Computed values

We ran r²SCAN on LaCuO2 (P63/mmc, hexagonal) ((0001) in-plane biaxial strain of +0.5%) and found that its volume is 18.2 Å³ per atom. In the lab, unstrained LaCuO2 (R-3m) shows a volume of 18.10 Å³/atom (diffraction).